First-principles data

Pt4Ag (C2/m) by WC → volume 15.4 Å3/atom
W4VCN4 (P3m1, trigonal), neutral N-on-C antisite, 40 atoms/cell by HSE06 (remark: doubtful: the cells may differ in a second way, such as a distortion that only some of them made, so their differences needn't come from the stated change) → density of states within about 0.4 eV of the Fermi energy 0.309 states/eV per atom
Al2MoTi3 (P-3m1, trigonal), neutral Mo-on-Al antisite, vs. pure elements, 54 atoms/cell by r2SCAN → formation energy 0.48 eV
Hf3ZrSe3Te5 (P3m1), neutral Hf interstitial, 48-atom cell, from the pure elements by HSE06+D3(BJ) (remark: doubtful: it includes the strain energy of another functional's geometry) → formation energy -0.52 eV
Ti4CoSn (P4/mcc) by mTASK → calculated bandgap energy 0.00 eV
beta-B3Si, Au dopant on a Si site (site 1 of 2), sublattice concentration 1/16 by PBEsol → calculated maximum gap around the Fermi energy 1.060 eV, calculated energy gap between occupied and unoccupied states 0.000 eV [experiment: undoped B3Si (Imma): band gap = 2.0 eV (diffuse reflectance)]
Co3PdFe (Cmcm) by EAM (force field) → G_Hill 50.15 GPa, Hill-averaged Young's modulus 137.3 GPa, maximum phonon frequency at Γ (simulation cell) 290.2 1/cm, polycrystalline Poisson's ratio ν (Hill average) 0.368, polycrystalline longitudinal elastic wave velocity v_l 5.064 km s⁻¹, transverse elastic wave velocity in the polycrystal 2.311 km s⁻¹
TaNiO4 (I4_1md, tetragonal), neutral vacancy on the Ta sublattice, 36 atoms/cell by PBEsol (remark: doubtful: the moment doesn't fit the electron count, so bands are partly filled on this k-mesh) → net magnetic moment of the simulation cell (spin only) 5.634 μ_B, max. atomic spin moment m_s 0.999 μ_B